## AlInP2 (P-4m2, tetragonal), under biaxial strain of -1.5% in the (001) plane, other dimensions fixed
PBEsol0 results
theoretical band gap: 2.78 eV
expt.: Al0.5In0.5P (alloy, F-43m): smallest direct gap = 2.61 eV (film, 6e+17 carriers per cm³, p-type cladding layer in laser structure, photoreflectance)

## PtSnTe4 (P2/m, monoclinic), -1% isotropic strain within the (010) plane
rev-vdW-DF2 results
ΔE vs. the undeformed cell: 1.701 meV/atom
half-trace of the in-plane stress tensor (compression negative): -1.006 GPa

## AsSbSeTe2, atomically thin sheet
HSE06 results
theoretical band gap: 1.05 eV

## potassium antimonide (K3Sb) (P6_3/mmc, hexagonal), +2% isotropic strain within the (0001) plane
PBEsol results
wavenumber of the lowest-lying optical phonon at the Brillouin zone centre (negative if imaginary): 35.27 1/cm

## indium fluoride (InF3) (R-3c, rhombohedral), pressure: 15 GPa
HSE06@PBE results
theoretical band gap: 6.59 eV
expt.: InF3 (R-3c) at ambient pressure: band gap = 8.2 eV

## Ti2Nb3CrN6 (P3m1)
PBEsol results
electronic density of states near the Fermi level (within about 0.4 eV): 0.430 states/eV per atom
spin polarisation near the Fermi level: -0.08 %
largest local spin magnetic moment μ_spin: 2.096 μ_B

## Al2Ga2In3As7 (R3m, rhombohedral), +1% isotropic strain within the (0001) plane
PET-OMat-S (machine-learned potential) results
atomic volume: 26.6 Å³/atom

## InPdAg2Au (R3m, rhombohedral), -2.4% isotropic strain within the (0001) plane
r2SCAN+rVV10 results
electronic density of states near the Fermi level (within about 0.2 eV): 0.287 states/eV per atom

## SiC3O8 (C2, monoclinic)
PBEsol results
E_f: -1.41 eV/atom

## VCdAgO4 (Pnma, orthorhombic), -3.6% [001] uniaxial strain
PBE+U results
theoretical band gap: 1.81 eV

## Cs6OCl4 (R-3c, rhombohedral), +1% [0001] uniaxial strain
r2SCAN results
ΔE vs. the undeformed cell: 0.268 meV/atom
σ_uniaxial (tensile > 0): 0.222 GPa

## La3Si2N3O4 (Immm, orthorhombic)
PBE results
harmonic average of the effective mass of holes over crystal directions: 0.947 m_0

## Ni3Fe2Mn (P2/m, monoclinic)
PBE results
atomic volume: 11.6 Å³/atom

## fcc iridium
vdW-DF2 results
C44: 178.8 GPa
Poisson's ratio (Voigt–Reuss–Hill average): 0.249
longitudinal sound velocity vl (polycrystalline): 4.668 km/s
polycrystalline shear wave velocity: 2.698 km/s
elastic Debye temperature θD: 356.0 K
expt.: C44 = 270 GPa (0 K), Poisson's ratio = 0.26, longitudinal speed of sound = 5.38 km/s (298 K), transverse speed of sound = 3050 m/s (fcc), Debye temperature = 420 K (cubic)

## NaLi3H8N4 (C2), at 3 GPa
r2SCAN results
atomic volume: 7.9 Å³/atom

## Ni4GeSi3 (Pm, monoclinic)
LDA results
a-axis length: 5.135 angstrom
cell parameter along the b axis: 3.338 angstrom
c-axis length: 5.534 angstrom
mass per unit volume: 6.856 g/cm^3
mean nearest-neighbor separation: 2.258 angstrom
β angle of the conventional unit cell: 90.06 degrees

## strontium hafnate (SrHfO3) (Imma, orthorhombic)
rev-vdW-DF2 results
atomic volume: 13.7 Å³/atom

## Ni3Pd2Co (Amm2, orthorhombic), under biaxial strain of -3.6% in the (001) plane, other dimensions fixed
PBE results
mean nearest-neighbor separation: 2.451 angstrom
minimum first-shell distance around Pd: 2.556 angstrom
distance from palladium to the furthest atom in its first coordination sphere: 2.618 angstrom

## Zn7CdO8 (Amm2, orthorhombic)
PBEsol results
harmonic average of the effective mass of holes over crystal directions: 0.266 m_0

## Fe2Co3O5 (C2/m)
r2SCAN results
largest local spin magnetic moment μ_spin: 3.830 μ_B

## Nb4C3Ge (P6_3/mmc, hexagonal)
PBE results
electronic density of states near the Fermi level (within about 0.4 eV): 0.410 states/eV per atom

## C15 V2Ta (Fd-3m, cubic), +0.75% [001] uniaxial strain
PBE results
atomic volume: 15.2 Å³/atom
expt.: unstrained V2Ta (Fd-3m): volume = 15.29 Å³/atom (diffraction)

## GaScYN3 (Imm2, orthorhombic), pressure: 10 GPa
LDA results
me*: 0.32 m_0

## SnMnAg2S4 (I-42m, tetragonal)
MACE-MPA-0 (machine-learned potential) results
bulk elastic modulus: 52 GPa

## GeSn2N4 (P21/m), +5.4% shear strain between [100] and [010]
PBEsol results
me*: 0.13 m_0

## PtNi (Pm-3m, cubic)
r2SCAN results
electronic density of states near the Fermi level (within about 0.2 eV): 1.521 states/eV per atom

## SnGe3SSe3 (Pm, monoclinic)
rev-vdW-DF2 results
atomic volume: 23.9 Å³/atom

## PbSi3Ge4 (Pmm2, orthorhombic)
PBEsol results
atomic volume: 23.3 Å³/atom

## TaTiC2 (P4/mmm, tetragonal), +1% [100] uniaxial strain
MACE-MPA-0 (machine-learned potential) results
remark: without LO-TO splitting
highest Γ-point phonon frequency: 587 1/cm

## Ir6PtNi (P-6m2)
BLYP results
remark: doubtful: it includes the strain energy of another functional's geometry
E_f: 0.23 eV/atom

## InAl3AsP3 (Cm)
PET-OMat-S (machine-learned potential) results
E_f: -0.49 eV/atom

## AlGa2ScN4 (P-42m, tetragonal)
SevenNet-l3i5+D3(BJ) (machine-learned potential) results
E_f: -1.06 eV/atom